| compound | space group | system | functional | remark | result | observed |
|---|---|---|---|---|---|---|
| ZnWN<sub>2</sub> | P6<sub>3</sub>mc, no. 186 | - | r2SCANh | - | calculated direct gap E<sub>g</sub>^dir 1.95 eV; calculated energy gap including spin-orbit interaction 0.40 eV; mass density 10.99 g/cc; decomposition energy (negative if stable) 4 meV atom⁻¹ | - |
| Ba<sub>4</sub>In<sub>2</sub>Te<sub>2</sub>S<sub>5</sub> | P4/mbm, no. 127 | - | HSEsol | without LO-TO splitting | top zone-centre optical mode 364 cm^-1 | - |
| Hf<sub>4</sub>MoIr<sub>3</sub> | Im-3m, no. 229 | - | r2SCAN | - | net magnetic moment μ 0.00 μB per atom | - |
| Ca<sub>2</sub>ZrO<sub>4</sub> | Pbam, no. 55 | - | r2SCAN | - | highest Γ-point phonon frequency without LO–TO splitting 653 cm^-1; position of the strongest Raman peak between 120 and 400 cm⁻¹ 351 cm^-1; absolute Raman efficiency of the dominant line in the 120–400 cm⁻¹ window 32.0 10⁻⁹ per cm and steradian; integrated intensity of the strongest Raman peak between 120 and 400 cm⁻¹ relative to the whole spectrum 14 %; total Raman efficiency S<sub>tot</sub> in the 120–400 cm⁻¹ window without LO lines 105.5 10⁻⁹ per cm and steradian | - |
| Cr<sub>2</sub>Mn<sub>3</sub>Ga | P-3m1, no. 164 | - | r2SCAN | - | shear modulus μ 66 GPa; modulus of elasticity in tension 159 GPa | - |
| Ag<sub>2</sub>MgSiSe<sub>4</sub> | I-4, no. 82 | - | derived from AMSET without the carriers' screening of phonons (r2SCAN's bands fitted to HSE06's, with spin-orbit coupling), and from the phonons' Boltzmann equation (r2SCAN+rVV10) | - | n-type zT_max at 600 K with κ<sub>lat</sub> extrapolated from 300 K 0.64 | - |
| Sc<sub>2</sub>Cu<sub>5</sub>Ga<sub>3</sub> | R-3m, no. 166 | spin-orbit: if heavy | linear response in r2SCAN | - | dimensionless e-ph coupling constant 0.43 | - |
| CaY<sub>3</sub>Ag<sub>4</sub> | P4/mmm, no. 123 | - | r2SCAN+rVV10 | - | atomic volume 23.6 Å³/atom | - |
| AgZn<sub>2</sub>GaS<sub>4</sub> | I-42m, no. 121 | - | MPB, on r2SCAN with the gap of HSE06 | - | shortest anomalous-dispersion wavelength λ<sub>min</sub> of a waveguide 734 nm | - |
| zinc-blende boron monophosphide | - | - | HSE06 | - | atomic volume 11.6 Å³/atom | volume 11.77 Å³/atom (diffraction) |
| RuIr<sub>3</sub> | I4/mmm, no. 139 | (111) slab | r2SCAN | - | E<sub>surf</sub> 2.96 J/m² | - |
| FeCo4Ni7 | P-1 | - | r2SCAN | - | atomic volume 10.7 Å³/atom | - |
| Ca<sub>2</sub>PtN<sub>2</sub> | Immm, no. 71 | - | HSE06 | - | assured DOS mass m<sub>d</sub>* for holes from HSE06 1.03 m₀ | - |
| β-Li2SO4 | P21/c | - | HSE06 | - | calculated bandgap 8.10 eV | - |
| Ti<sub>2</sub>AlN MAX phase | - | - | r2SCAN | - | ρ<sub>ph</sub>(300 K) along the best-conducting direction (r2SCAN) 15.91 uOhm cm; r2SCAN electrical resistivity anisotropy ratio (max/min) 1.51; ρ<sub>ph</sub>(77 K) from Ziman's formula with r2SCAN 0.95 uOhm cm; phonon-limited temperature coefficient of resistivity α (r2SCAN, 300 K) 0.456 % per K; Drude mean free time of electrons at room temperature from the r2SCAN functional 17.6 fs; r2SCAN plasma frequency 3.94 eV | - |
| Lu<sub>2</sub>ZrO<sub>5</sub> | Cmcm, no. 63 | - | G0W0 from r2SCAN (with r2SCAN's spin-orbit coupling added) | - | smallest direct bandgap in single-shot GW (G₀W₀) with spin–orbit effects 6.30 eV; calculated E<sub>g</sub>,dir − E<sub>g</sub> (G0W0+SOC) 0.20 eV | - |